Calculated properties

According to r2SCAN, HfLu3CaN5 [Cm] has a calculated band gap of 0.53 eV.
At the r2SCAN level, CdCu5BaP2 [P4/mmm] shows a net moment of 0.00 μB per atom.
At the r2SCAN level, BaZnC2O6 [R-3m] shows a calculated least direct gap of 3.95 eV.
At the r2SCAN+rVV10 level, PtRb2Br5 [P4/mmm] shows an energy of formation of -1.21 eV per atom.
At the HSEsol level, Rb2Al2Se3S [C2/c] shows a calculated band gap of 3.86 eV.
According to r2SCAN+D4, P3N5H4Br6 [Cm] has a density of 2.94 g/cm³.
At the PBE level, ScGe [Cmcm] shows a calculated band gap of 0.00 eV.
At the r2SCAN+U level, KMn3O6 [P2/m] shows a density of 3.81 g/cm³ and an energy above competing phases of 61 meV/atom.
At the PBEsol+DMFT at 600 K, paramagnetic level, V2Cs3Br9 [P-3m1] (double counting: following, kelvin: 600) shows a paramagnet's largest lasting local moment along one axis by DMFT of 2.1 μB.
According to r2SCAN, BaSb2O6 [P-31m] has an energy of formation of -2.07 eV per atom.
At the r2SCAN+rVV10 level, MgSb2Br2 [R-3m] shows a volume of 31.4 Å³ per atom.
At the HSE06 level, NbAgCs2Se4 [Fddd] shows a calculated band gap of 2.29 eV.
According to r2SCAN, Ca3CdPb2 [P4/nmm] has a volume of 29.0 Å³ per atom.
According to PBE, Os7Zr6Si5 [Imm2] has an energy of formation of -0.75 eV per atom.
According to r2SCAN+rVV10 with independent particles and HSE06's gap, Cs2CuAuSe6 [C2] (gap: HSE06, wavelength: 589, thickness: 500) has an electronic permittivity by independent particles of 7.62.
According to HSE06, wurtzite CuCl [P63mc] has a calculated band gap of 2.46 eV. In the lab, CuCl (F-43m) shows a band gap of 3.4 eV (4 K).
According to G0W0 from r2SCAN, KAg2TaS4 [Ama2] (start: r²SCAN) has a least direct gap by G0W0 from r2SCAN of 3.47 eV and an excess of the least direct gap over the band gap by G0W0 from r2SCAN of 0.10 eV.
At the r2SCAN+rVV10 level, AgAc2O4 [I4/mmm] shows a net moment of 0.00 μB per atom.
At the HSE06 level, Hg5Br3Cl [Cm] shows a calculated least direct gap of 2.54 eV.
At the r2SCAN level, MgY3B5 [R-3m] shows a density of 4.39 g/cm³, an energy above competing phases of 28 meV/atom, a cohesive energy of 5.52 eV/atom and a states at Fermi level of 0.43 per eV per atom.
According to the Bethe-Salpeter equation (on r2SCAN's bands), NbTe2Br6 [P-1] (gap: HSE06) has a separation of the lowest singlet from the first that isn't dark of 0.000 meV.
At the r2SCAN+D4 level, Rh2TeBr4Cl [P-1] shows an energy of formation of -0.59 eV per atom.
At the HSEsol level, AuSrAs [P63/mmc] shows a volume of 24.0 Å³ per atom.
According to r2SCAN, Zr8N5 [Pm] has a net moment of 0.00 μB per atom.
At the r2SCAN level, CoCeC2 [Cc] shows a volume of 12.8 Å³ per atom.
According to HSE06, CuYCaS3 [Cmcm] has an energy of formation of -1.79 eV per atom.
According to r2SCAN+rVV10, EuH2S2 [P-3m1] has a volume of 20.4 Å³ per atom.
According to r2SCAN+D4, (C4H8S2)(Br2) [P-1] has an energy of formation of -0.13 eV per atom.
At the r2SCAN+U level, VMnLi2O4 [Pc] shows a calculated band gap of 1.12 eV.
According to r2SCAN+U, CrHF2 [I41/amd] has a net moment of 0.00 μB per atom.
According to r2SCAN, Cr3KO8 [P-3m1] has a volume of 15.0 Å³ per atom. Experiment gives Cr3KO8 (C2/m) a volume of 14.85 Å³/atom (diffraction).
According to r2SCAN, PuCsO4 [Pmmm] has an energy of formation of -2.35 eV per atom.